[BEEF-vdW] iron trigallide in #136: longitudinal sound speed cl = 5.13 km/s, speed of sound (shear) = 3.05 km/s, Debye temp. = 393 K; vs observed: Debye temperature 382 K (single crystal, calorimetric, T^3 term of heat capacity below 3 K)
[r2SCAN0] BaB6 in Pm-3m: calculated VBM–CBM gap = 1.12 eV
[rev-vdW-DF2] K2FeGe3Se8 in #4: spin moment of iron = 3.08 μB
[r2SCAN+D3] orthorhombic perovskite lanthanum gallate: unit cell dimension a = 5.481 Å, b-axis lattice constant = 7.754 Å, length of lattice vector c = 5.510 Å; vs observed: a = 3.89 Å (perovskite, on the paper's own axes)
[RPBE] rock salt silver fluoride: transverse optical phonon frequency at the Γ point = 124 cm-1; vs observed: zone-centre TO phonon 5.1 THz (NaCl structure)
[HSE] rock-salt LaN in Fm-3m: unit cell dimension a = 5.285 Å; vs observed: a = 5.286 Å (rock salt)
[AM05] lacunar spinel AlV4S8 in #216: net spin moment = 0.03 μB per atom
[B3LYP] chalcopyrite copper gallium sulfide in #122: calculated direct band gap = 2.18 eV; vs observed: band gap 2.43 eV (chalcopyrite, 300 K)
[B3LYP] Mn3Sn in P63/mmc (remark: in its own antiferromagnetic order): net spin moment = 0.00 μB per atom
[HSE] Y2C electride in R-3m: average volume per atom = 23.0 Å³ per atom; vs observed: volume 22.71 Å³/atom (diffraction)
[r2SCAN+rVV10] LaNi12B6 in #36: longitudinal sound speed cl = 6.65 km/s, speed of sound (shear) = 3.63 km/s, Debye temp. = 558 K
[GGA-PBE] monoclinic copper germanium sulfide in #9: formation enthalpy = -0.33 eV per atom; vs observed: formation enthalpy -213.7 kJ/mol, or -0.3691 eV/atom (298 K, EMF)
[PBE0] spinel zinc cobaltite: calculated direct band gap = 4.84 eV; vs observed: ZnCo2O4 (Fd-3m): band gap 1.3 eV (film, x-ray photoemission and absorption with optical spectroscopy)
[OFR2] alpha-beryllium bromide: formation enthalpy = -1.05 eV per atom; vs observed: formation enthalpy -84.5 kcal/mol, or -1.22 eV/atom (298 K)
[revTPSS] spinel cadmium chromium sulfide in #227: unit cell dimension a = 10.270 Å; vs observed: a = 10.19 Å (spinel)
[r²SCAN] PbCuAsS3 in Pmn21: ion-clamped dielectric constant = 8.40